[r2SCAN] SrO2 [Pnma] (remark: has imaginary modes; without LO-TO splitting): maximum zone-center phonon frequency (no LO-TO splitting) = 884 cm⁻¹; vs experimental value: SrO2 (I4/mmm): highest zone-centre phonon = 865 cm⁻¹ (powder, Raman)